DFT results

r²SCAN predicts that petříčekite (CuSe2) has a magnetic moment per atom of 0.00 μ_B/atom.
r²SCAN+U predicts that Na3LiDy4Cu24O32 (space group Im-3) (remark: 4f moments left out) has a site magnetic moment (max.) of 0.59 μ_B, a μ0M of 0.00 T and an energy by which FM order is favored over the best competing order of -72 meV per magnetic atom.
r²SCAN gives Ca4IrO6 (calcium iridium oxide) (space group R-3c) (remark: the magnetic order is undecided) a site magnetic moment (max.) of 0.46 μ_B, a μ0M of 0.08 T and an energy by which FM order is favored over the best competing order of 4 meV per magnetic atom. In the lab, it shows an ordered moment of 0.42 μB (for Ir, 4 K, neutron powder diffraction).
r²SCAN+rVV10 gives CdCu2S4Si (space group P21/m) a magnetic moment per atom of 0.00 μ_B/atom.
r²SCAN predicts that Ba4Mo3O15Se (space group P1) has a V/N of 17.3 A^3/atom.
r²SCAN gives Bi2C2Zr3 (space group P-3m1) a magnetic moment per atom of 0.00 μ_B/atom.
RPBE predicts that the (0001) surface of Ni3Ga2GeSi3 (space group P3m1) (remark: on the Si side of (0001), next to Ni and Si) has a dissociative chemisorption energy of H2 with fragments on neighbouring sites at the RPBE level of 0.08 eV.
r²SCAN predicts that Sc6Pd7Al16 (space group Fm-3m) has a density ρ of 5.03 g cm⁻³, a signed distance to the hull of all other phases (positive above) of 6 meV atom⁻¹, a cohesive energy of 4.57 eV/atom and a DOS at EF of 0.49 per eV per atom.
HSE06 gives orthorhombic MgGeN2 (space group Pna21) a formation energy from the elements of -0.63 eV/atom.
r²SCAN+rVV10 gives RaBaCuScO3Te (space group P4mm) a density ρ of 5.96 g cm⁻³, a signed distance to the hull of all other phases (positive above) of 191 meV atom⁻¹ and a cohesive energy of 5.35 eV/atom.
r²SCAN predicts that CaNiSi (calcium nickel silicide) (space group P4/nmm) has a formation energy from the elements of -0.58 eV/atom.
the study of adsorption in the RPA (on RPBE's orbitals and structures) gives the (0001) surface plane of intermetallic Pt3Cu5 (space group P63/mmc) (sites: 2) an E_top − E_other for CO (RPA, most favorable other site) of 0.27 eV.
r²SCAN+rVV10 gives the (110) surface plane of MgZnHfS4 (magnesium zinc hafnium sulfide) (space group P4122) a surface energy γ of 0.76 J m-2.
RPBE gives the (10-11) surface plane of LaMo6Te8 (lanthanum molybdenum telluride) (space group R-3) (slab: large) an adsorption energy of atomic carbon at the GGA-RPBE level of 2.51 eV.
r²SCAN predicts that BaAl2C2 (barium aluminum carbide) (space group P21/m) has a magnetic moment per atom of 0.00 μ_B/atom.
HSE06 gives CdSb2O6 (space group P321) a calculated direct band gap of 2.95 eV and a calculated band gap in the presence of spin-orbit coupling of 2.87 eV. In experiments on CdSb2O6 (P-31m), the band gap is 3.48 eV (powder, diffuse reflectance).
r²SCAN gives WC-type SeZr (space group P-6m2) a bulk modulus of 126 GPa.
r²SCAN+rVV10 gives Hg3Cd8MoAsTe8Se3 (space group P1) a formation energy from the elements of -0.32 eV/atom.
PBEsol gives Sc2C (scandium carbide) (space group P-3m1) a magnetic moment per atom of 0.00 μ_B/atom.
r²SCAN predicts that interstitial He in Pt5Cd2AlSi7 (space group R3m) has an interstitial helium binding energy of -1.11 eV, a partial atomic volume of a single added He atom of 2.8 Å3 and a change in total magnetization of the cell upon insertion of one He atom of 0.00 μ_B.
r²SCAN gives LiWP (lithium tungsten phosphide) (space group Pmmn) a V/N of 15.8 A^3/atom.
r²SCAN+rVV10 gives KBeAs (potassium beryllium arsenide) (space group P63/mmc) a formation energy from the elements of -0.54 eV/atom.
DD-RSH-CAM with spin-orbit coupling predicts that La2O4SiTe (space group Pbcm) has a calculated minimum direct energy gap less the fundamental gap with the dielectric-dependent range-separated hybrid DD-RSH-CAM of 0.00 eV.
r²SCANh predicts that Ag15CuN32NbP15 (space group I-4) has a magnetic moment per atom of 0.00 μ_B/atom.